We ran DFT (r2SCAN) on rutile PdO2 and found that its largest atomic moment is 0.07 μB, its magnetisation is 0.06 T and its size of the spin polarisation at Fermi level is 35 %. When SrFeTeO6 in C2 is calculated with DFT (r2SCAN), the largest atomic moment is 3.12 μB, the magnetisation is 0.00 T and the lead of parallel spins over the best other order is -5 meV per magnetic atom. We ran DFT (r2SCAN) on V3GaN in Cmcm (remark: the magnetic order is undecided) and found that its largest atomic moment is 0.51 μB, its magnetisation is 0.00 T, its size of the spin polarisation at Fermi level is 0.00 % and its lead of parallel spins over the best other order is -4 meV per magnetic atom. When monoclinic Ba2SrCoV2F14 in C2/c is calculated with r2SCAN+U, the largest atomic moment is 2.62 μB, the magnetisation is 0.00 T and the lead of parallel spins over the best other order is -4 meV per magnetic atom. When NiHf2N2 in P-3m1 is calculated with DFT (r2SCAN) (remark: the magnetic order is undecided), the largest atomic moment is 0.26 μB, the magnetisation is 0.00 T, the size of the spin polarisation at Fermi level is 0.00 % and the lead of parallel spins over the best other order is -3 meV per magnetic atom. We ran HSEsol on orthorhombic BaFeF4 in Cmc2_1 and found that its largest atomic moment is 3.40 μB, its magnetisation is 0.00 T and its lead of parallel spins over the best other order is -24 meV per magnetic atom. In the lab, it shows an ordered moment of 4.1 μB (for Fe, 4.2 K). When monoclinic KPt4O8 in C2/m is calculated with hybrid DFT (HSE06), the largest atomic moment is 0.49 μB, the magnetisation is 0.00 T and the lead of parallel spins over the best other order is -6 meV per magnetic atom. When orthorhombic CaHoFe2O6 in Pmn2_1 is calculated with DFT (r2SCAN) (remark: 4f moments left out), the largest atomic moment is 3.56 μB, the magnetisation is 0.00 T and the lead of parallel spins over the best other order is -81 meV per magnetic atom. We ran DFT (r2SCAN) on orthorhombic TiW2 in Fmmm (remark: the magnetic order is undecided) and found that its largest atomic moment is 0.24 μB, its magnetisation is 0.00 T, its size of the spin polarisation at Fermi level is 0.00 % and its lead of parallel spins over the best other order is -4 meV per magnetic atom. When C15b YMgNi4 is calculated with DFT (r2SCAN), the largest atomic moment is 0.20 μB, the magnetisation is 0.09 T, the size of the spin polarisation at Fermi level is 39 % and the lead of parallel spins over the best other order is 5 meV per magnetic atom. When triclinic NiNb2O4(SO3)2 in P-1 is calculated with r2SCAN+U, the largest atomic moment is 1.72 μB, the magnetisation is 0.00 T and the lead of parallel spins over the best other order is -3 meV per magnetic atom. We ran r2SCAN+U on MnIn2F6 in P-1 and found that its largest atomic moment is 4.16 μB, its magnetisation is 0.00 T and its lead of parallel spins over the best other order is -1 meV per magnetic atom. When NaFeSnO4 in Pmc21 is calculated with r2SCAN+U, the largest atomic moment is 4.02 μB, the magnetisation is 0.00 T and the lead of parallel spins over the best other order is -7 meV per magnetic atom. When Ba2NbO4 in I4/mmm is calculated with DFT (r2SCAN), the largest atomic moment is 0.25 μB, the magnetisation is 0.00 T, the size of the spin polarisation at Fermi level is 0.00 % and the lead of parallel spins over the best other order is -10 meV per magnetic atom. We ran hybrid DFT (HSE06) on Cu2AlSe3 in Cc and found that its largest atomic moment is 0.07 μB and its magnetisation is 0.02 T. We ran DFT (r2SCAN) on cubic NbV2O7 in Pa-3 (remark: the magnetic order is undecided) and found that its largest atomic moment is 0.26 μB, its magnetisation is 0.06 T and its lead of parallel spins over the best other order is 4 meV per magnetic atom. We ran OFR2 on L10 FePd and found that its largest atomic moment is 3.03 μB, its magnetisation is 1.44 T, its size of the spin polarisation at Fermi level is 57 % and its lead of parallel spins over the best other order is 76 meV per magnetic atom. As measured, it has an ordered moment of 3.01 μB (for Fe, extrapolated from room temperature to 0 K, by neutron diffraction). As measured, FePd (L1_0, P4/mmm) has a saturation magnetisation of 1.37 T (298 K). We ran hybrid DFT (HSE06) on orthorhombic NiTeO3 in Pnma and found that its largest atomic moment is 1.72 μB, its magnetisation is 0.00 T and its lead of parallel spins over the best other order is -21 meV per magnetic atom. When it is measured, the ordered moment is 1.88 μB (for Ni, along b, 2.5 K, neutron powder diffraction). When orthorhombic ZrMnFe in Amm2 is calculated with DFT (r2SCAN), the largest atomic moment is 3.12 μB, the magnetisation is 0.72 T, the size of the spin polarisation at Fermi level is 10 % and the lead of parallel spins over the best other order is -34 meV per magnetic atom. When monoclinic Li4Co3Sn3Sb2O16 in Cm is calculated with r2SCAN+U, the largest atomic moment is 2.58 μB, the magnetisation is 0.00 T and the lead of parallel spins over the best other order is -3 meV per magnetic atom. When cubic Ti3Cu2O in P4_132 is calculated with DFT (r2SCAN) (remark: the magnetic order is undecided), the largest atomic moment is 0.43 μB, the magnetisation is 0.00 T, the size of the spin polarisation at Fermi level is 0.00 % and the lead of parallel spins over the best other order is -4 meV per magnetic atom. When hexagonal TaSe2 in P-6m2 is calculated with r2SCAN+rVV10 (remark: the magnetic order is undecided), the largest atomic moment is 0.40 μB and the size of the spin polarisation at Fermi level is 38 %. We ran r2SCAN+U on monoclinic Bi2MnPdO6 in C2/c (remark: the magnetic order is undecided) and found that its largest atomic moment is 2.89 μB, its magnetisation is 0.47 T and its lead of parallel spins over the best other order is 2 meV per magnetic atom. We ran r2SCAN+rVV10 on trigonal FeAl2Se4 in P-3m1 (remark: the magnetic order is undecided) and found that its largest atomic moment is 3.41 μB and its magnetisation is 0.00 T.